compound; space group; case; method; remark; result; measured
2H-stannic sulfide; -; -; HSE06 hybrid DFT; -; volume 27 Å³ per atom; -
marcasite ruthenium diphosphide; -; -; r2SCANh; -; volume 14 Å³ per atom; volume 14.42 Å³/atom (diffraction)
C15 ytterbium dialuminide; -; -; r2SCAN-L; -; formation energy -0.5 eV per atom; -
muriate of potash; -; -; DFT (PBEsol); -; "highest phonon at Γ with LO-TO splitting 205 cm⁻¹; LO phonon at Γ 205 cm⁻¹"; zone-centre LO phonon 214 cm⁻¹ (infrared reflectivity oscillator fit)
Ti2InC; P63/mmc; -; r2SCAN+rVV10; -; formation energy -0.8 eV per atom; -
B2 cobalt monoaluminide; Pm-3m; -; r2SCAN+D3; -; bulk modulus 186 GPa; bulk modulus 162 GPa
bismuth oxyselenide; I4/mmm; on the r2SCAN structure; QSGW; -; computed least direct gap 2.33 eV; -
C2 Ca1 K2 O6; R-3m; -; r2SCAN0; -; bulk modulus 55 GPa; bulk modulus 48.8 GPa (single crystal, 298 K, single-crystal synchrotron XRD in helium to 6 GPa)
B21 W5; P6_3/m; -; r2SCAN, Reuss's bound at 300 K; -; bulk modulus 283 GPa; -
wolfram; -; -; r2SCAN+D4; -; lattice constant a 3.163 Å; a = 3.16 Å (bcc, 298 K)
Bi6 Cu3 I1 S10; Pnma; -; OFR2; -; volume 23 Å³ per atom; volume 23.98 Å³/atom (296 K, diffraction)
Y3Sc2Al3O12 garnet; -; -; HSE06+D3; -; lattice constant a 12.222 Å; a = 12.271 Å (garnet)
gamma-copper monobromide; F-43m; -; BLYP; without LO-TO splitting; highest zone-center phonon frequency 94 cm⁻¹; highest zone-centre phonon 135 cm⁻¹ (77 K, inelastic neutron scattering)
huntite-type gadolinium ferroborate; -; -; HSE06+D3; -; bulk modulus 187 GPa; -
Ba1 Ho2 O5 Zn1; Pnma; -; DFT-LDA; -; volume 13 Å³ per atom; volume 13.85 Å³/atom (diffraction)
dolerophanite (copper(II) oxysulfate); -; -; r2SCAN+D3; -; volume 12 Å³ per atom; volume 11.94 Å³/atom (diffraction)
O'3-sodium nickel dioxide; -; -; DFT (PBE); in its own antiferromagnetic order; net magnetic moment 0.0 μB per atom; -
Mn3 S12 Sb4 Sm2; C2/m; -; MS2; -; volume 22 Å³ per atom; volume 22.05 Å³/atom (293 K, diffraction)
defect chalcopyrite mercury indium selenide; -; -; r2SCAN meta-GGA; -; formation energy -0.6 eV per atom; -
Nb4AlC3 MAX phase; -; -; OFR2; -; bulk modulus 226 GPa; -
NaCrSi2O6 pyroxene; -; -; LAK; -; "isotropic shear modulus 81.8 GPa; isotropic Young's modulus 205 GPa; isotropic Poisson's ratio 0.251; elastic constant C11 237 GPa; elastic constant C12 97.2 GPa; elastic constant C13 61.5 GPa"; -
tetraboron carbide; Cm; -; revPBE; -; electronic permittivity 7.05; -
Magnéli phase tetravanadium heptoxide; -; -; DFT-LDA; -; volume 9 Å³ per atom; volume 9.82 Å³/atom (diffraction)
L21 Pd2HfIn; -; -; AM05; -; volume 17 Å³ per atom; -